DFT results

crystal & space group & case & measured & functional & bulk modulus K [GPa] \\
\hline
antifluorite K2Se & - & - & - & GGA-PBEsol & 18 \\
tantalum phosphide (TaP) & I4_1md & at 2 GPa & TaP (I41md) at ambient pressure: bulk modulus = 225 GPa (synchrotron XRD in a diamond anvil cell) & PET-OMAD-S (machine-learned potential) & 210 \\